Ge1 Si1 Zr4 (space group P4/nbm), (1+1) SL by PET-OMat-S (machine-learned potential) → formation energy -0.76 eV per atom
MgCdAt4 (space group P2221), 2 + 2 superlattice by DFT (PBEsol) → formation energy -0.76 eV per atom
neptunyl fluoride, free-standing 2D crystal, bilayer, 0° twist, O atop O by HSE06 hybrid DFT → net magnetic moment 0.20 μB per atom
Al1 Ga1 Se3 (space group Pmm2), (1+1) SL by DFT (PBEsol) → calculated band gap 0.80 eV
Cs2LuScTe4 (space group R-3m), 1 + 1 superlattice by r2SCAN+D3(BJ) → volume 36.5 Å³ per atom
Nb3 Zn1 (space group Pm-3n) by WC → density of states within about 0.4 eV of the Fermi level 1.301 states/eV per atom
Br4 Li2 Mn1 (space group Cmmm) by r2SCAN meta-GGA → net magnetic moment 0.71 μB per atom
cadmium silicon phosphide chalcopyrite by HSE06 hybrid DFT → formation energy -0.26 eV per atom [measured: formation enthalpy -108.8 kJ/mol]
Mo1 Pt4 W1 (space group Pmmn), (2+2) SL by r2SCAN meta-GGA → mean distance from Mo to its 12 nearest neighbours 2.776 Å
Au1 Ba4 Cu1 Pt2 (space group R3m), (2+2) SL by rVV10 (remark: doubtful: it includes the strain energy of another functional's geometry) → formation energy -0.53 eV per atom
Ca3 O1 Sn2 Sr3 (space group P3m1), (1+1) SL by WC → calculated band gap 0.00 eV
Ti3In (space group Pmmn) by r2SCAN meta-GGA → volume 18.0 Å³ per atom
Pd3In (space group Pm-3m) by OFR2 → formation energy -0.44 eV per atom [measured: Pd3In (I4/mmm): formation enthalpy -212.6 kJ/mol (powder, 320 K, liquid-tin solution calorimetry)]
As1 Li2 P1 S2 Se2 (space group Pm), (1+1) SL by r2SCAN meta-GGA → formation energy -0.68 eV per atom
In1 Sn1 (space group P-3m1), (4+4) SL by HSE06 hybrid DFT → volume 26.9 Å³ per atom
C3 Cr1 Hf1 Ta1 (space group Imm2) by SevenNet-0 (machine-learned potential) → formation energy -0.45 eV per atom
Cd1 N4 Ni1 Sn2 (space group P222_1), (2+2) SL by SevenNet-l3i5 (machine-learned potential) → formation energy 0.33 eV per atom
SrLiCuO2 (space group P-4m2), 2 + 2 superlattice by r2SCAN meta-GGA → formation energy -1.89 eV per atom
Au1 Cu2 Ga1 S2 Se2 (space group P-42m), (2+2) SL by r2SCAN meta-GGA → density 6.207 g/cm³, mean distance to the nearest neighbour 2.337 Å, lattice constant a 5.516 Å, lattice constant c 10.83 Å, mean distance from Se to its 4 nearest neighbours 2.437 Å, mean distance from S to its 4 nearest neighbours 2.318 Å
Pt1 Ru1 V2 (space group Pmmm), (3+3) SL by r2SCAN meta-GGA → density of states within about 0.4 eV of the Fermi level 1.076 states/eV per atom
C1 Mg1 Mo1 Ti1 (space group P6_3mc) by r2SCAN meta-GGA → volume 14.7 Å³ per atom
As1 Sb1 Si1 Zn1 (space group I2_12_12_1), (1+1) SL by PET-OMat-S (machine-learned potential) → shear modulus (Hill average) 34.67 GPa, Young's modulus (Hill average) 86.28 GPa, highest zone-centre vibration of the computed cell 353.1 cm⁻¹, Poisson's ratio (Hill average) 0.244, longitudinal speed of sound in a polycrystal 4.631 km/s, transverse speed of sound in a polycrystal 2.693 km/s
Ag2 Al1 Ga1 S4 (space group I-4), (1+1) SL by HSE06 hybrid DFT → formation energy -0.76 eV per atom
B2 Mn4 Ta1 Ti1 (space group C2/m), (2+2) SL by MACE-MPA-0 (machine-learned potential) → formation energy -0.50 eV per atom